monoclinic Sc₅AlN₆ (space group C2/m, no. 12) was studied in DFT-r2SCAN, where its formation enthalpy equals -2.01 eV atom⁻¹.
orthorhombic MgCuO₂ (space group Pmn2₁, no. 31) was studied in DFT-PBE, where its density of states within about 0.2 eV of the Fermi energy equals 0.908 states/eV per atom and its highest spin magnetic moment among all atomic sites equals 0.001 μ_B.
tetragonal AlNbO₄ (space group P-4m2, no. 115) was studied in DFT-PBEsol, where its calculated bandgap energy equals 2.25 eV.
Within SevenNet-0 (machine-learned potential), orthorhombic HfMoN₂ (space group Pmm2, no. 25) is found to have a bulk modulus K of 338 GPa.
orthorhombic AgAl₂Au (space group Cmmm, no. 65) was studied in PET-OMat-S (machine-learned potential), where its formation enthalpy equals -0.08 eV atom⁻¹.
Within DFT-r2SCAN, tetragonal GeIn₂S₂Te₂ (space group I-4m2, no. 119) is found to have a formation enthalpy of -0.25 eV atom⁻¹.
hexagonal BaZrSe₃ (space group P6₃/mmc, no. 194) was studied in PW91, where its calculated bandgap energy equals 0.00 eV.
Within PET-OMat-S (machine-learned potential), tetragonal GaAlP₂ (space group P-4m2, no. 115) is found to have a minimum optical phonon frequency ω_min at the Γ point (imaginary modes negative) of 121.5 cm-1.
rhombohedral SnSi₆C₇ (space group R3m, no. 160) (+1% biaxial strain in the (11-20) plane) was studied in DFT-PBE, where its volume equals 11.5 Å³/atom.
Within DFT-PBE, rock-salt SiC (space group Fm-3m) (remark: doubtful: it includes the strain energy of another functional's geometry) is found to have a relative total energy (R3m phase taken as zero) of 743.2 meV per atom.
tetragonal Hf₃ZrO₈ (space group P-42m, no. 111) (+1% uniaxial strain along [001]) was studied in HSE06@PBE, where its calculated bandgap energy equals 6.42 eV.
In experiments on HfOs (Pm-3m), the volume is 16.99 Å³/atom (diffraction). Within DFT-r2SCAN, HfOs (space group Pm-3m) is found to have a volume of 17.0 Å³/atom.
Within DFT-r2SCAN, Cu3AsSe4 (space group I-42m) (+1.5% uniaxial strain along [001], other dimensions held) is found to have a density of states within about 0.2 eV of the Fermi energy of 0.303 states/eV per atom.
A 2D slab of Sb₄S₃SeTe₂ (+4% uniaxial strain along a shortest lattice vector, other dimensions held) was studied in DFT-PBEsol (remark: doubtful), where its E_vac − E_VBM equals 5.36 eV.
tetragonal SiSeH₂ (space group P4/mmm, no. 123) was studied in DFT-PBEsol, where its volume equals 13.5 Å³/atom.
CuScGaO4 (space group R3m) was studied in SevenNet-l3i5 (machine-learned potential), where its single-crystal elastic constant C44 equals 40.44 GPa, its ν_VRH equals 0.377, its aggregate compressional wave velocity VP equals 6.719 km/s, its aggregate shear-wave velocity VS equals 2.986 km/s and its θD from elastic constants equals 443.0 K.
tetragonal SnSi₃ (space group P-4m2, no. 115) (-3% biaxial strain in the (001) plane) was studied in DFT-r2SCAN, where its strain-induced change in total energy equals 20.24 meV per atom and its mean biaxial stress (tension positive) equals -4.771 GPa.
Within MACE-MPA-0 (machine-learned potential), PtNi3Al4 (space group R3) is found to have a volume of 13.0 Å³/atom.
cubic Sr₂PbHfO₆ (space group Fm-3m, no. 225) was studied in DFT (LDA), where its formation enthalpy equals -2.89 eV atom⁻¹.
tetragonal Ba₂ZrTaO₆ (space group P4/mmm, no. 123) (-1% uniaxial strain along [100]) was studied in DFT-PBEsol, where its volume equals 14.0 Å³/atom.
Within DFT-r2SCAN, orthorhombic AuIn₈Sb (space group C222, no. 21) is found to have a formation enthalpy of -0.09 eV atom⁻¹.
trigonal In₄Se₃S (space group P3m1, no. 156) was studied in PBEsol+D3(BJ), where its minimum optical phonon frequency ω_min at the Γ point (imaginary modes negative) equals 25.21 cm-1.
Within MEAM (force field), tetragonal PdNi₃ (space group P4/mmm, no. 123) (-3.6% uniaxial strain along [110], other dimensions held) is found to have a strain-induced change in total energy of 13.46 meV per atom and an applied uniaxial stress (σ > 0 for tension) of -10.29 GPa.
rhombohedral Ga₂TeSe (space group R3m, no. 160) (-0.5% biaxial strain in the (0001) plane) was studied in PBE+D3(BJ), where its a-axis lattice constant equals 3.919 Å, its c equals 24.39 Å, its density equals 5.313 g/cm3, its avg. NN distance rNN equals 2.514 Å, its smallest first-neighbour distance of selenium equals 2.527 Å and its longest Se–X distance (X = first-shell neighbor) equals 2.527 Å.